Simulation summary

Task: estimate the r2SCAN meta-GGA result for Th2RuSi3 (Imm2).
Answer: volume 21 Å³/atom

Q: What does OFR2 give for MnAl2Si (P63/mmc)?
A: The volume is 14 Å³/atom.

Q: What does r2SCAN meta-GGA give for Sc2Zr2Co2In5 (P2/m)?
A: The volume is 20 Å³/atom.

Q: What does r2SCAN meta-GGA give for Mn3NiN antiperovskite?
A: The volume is 12 Å³/atom.
Experimentally, it has a volume of 11.74 Å³/atom (diffraction).

Q: What does r2SCAN+U+rVV10 give for farringtonite-type Co3(PO4)2?
A: The volume is 12 Å³/atom.
As measured, it has a volume of 11.17 Å³/atom (diffraction).

Task: estimate the r2SCAN+rVV10 result for KTcO4 (P21/c).
Answer: volume 17 Å³/atom
In experiments on KTcO4 (I41/a), the volume is 16.99 Å³/atom (diffraction).

Task: estimate the r2SCAN meta-GGA result for HfZrC (Imma).
Answer: volume 17 Å³/atom

Task: estimate the r2SCAN meta-GGA result for double perovskite Ba2MnMoO6 (Fm-3m).
Answer: volume 14 Å³/atom
In the lab, Ba2MnMoO6 (Fm-3m) shows a volume of 13.62 Å³/atom (diffraction).

Q: What does r2SCAN meta-GGA give for Cs2CrSe3 (Cmcm)?
A: The volume is 34 Å³/atom.

Q: What does r2SCAN meta-GGA give for Li3SrCuN2 (Imma)?
A: The volume is 14 Å³/atom.

Task: estimate the r2SCAN meta-GGA result for CaIrSi2 (Cmcm).
Answer: volume 18 Å³/atom

Q: What does r2SCAN meta-GGA give for HP-ErAgSn?
A: The volume is 23 Å³/atom.

Task: estimate the r2SCAN meta-GGA result for ZrTiSb (I4/mmm) (nonmagnetic calculation).
Answer: volume 21 Å³/atom

Task: estimate the r2SCAN meta-GGA result for Cu2BeSiTe4 (I-42m).
Answer: volume 25 Å³/atom

Q: What does r2SCAN meta-GGA give for HfWO4 (P2/c)?
A: The volume is 12 Å³/atom.

Q: What does HSE06 hybrid DFT give for YAuS2 (P63/mmc)?
A: The volume is 27 Å³/atom.

Task: estimate the r2SCAN meta-GGA result for TaCu2 (P6/mmm).
Answer: volume 13 Å³/atom

Task: estimate the r2SCAN+rVV10 result for cotunnite-type SrH2 (Pnma).
Answer: volume 15 Å³/atom
In the lab, it shows a volume of 14.93 Å³/atom (293 K, diffraction).

Q: What does r2SCAN+rVV10 give for Ag2MgSnSe4 (I-42m)?
A: The volume is 27 Å³/atom.

Q: What does DFT (PBEsol) give for VCrC (P21212)?
A: The volume is 10 Å³/atom.

Task: estimate the r2SCAN meta-GGA result for HfZr5N6 (C2/m).
Answer: volume 12 Å³/atom

Q: What does HSE06+D3 give for C7H4OClF (P21/c)?
A: The volume is 12 Å³/atom.

Task: estimate the r2SCAN meta-GGA result for chalcopyrite CaGeN2.
Answer: volume 13 Å³/atom

Q: What does r2SCAN meta-GGA give for Sr3Y2O6 (I4/mmm)?
A: The volume is 17 Å³/atom.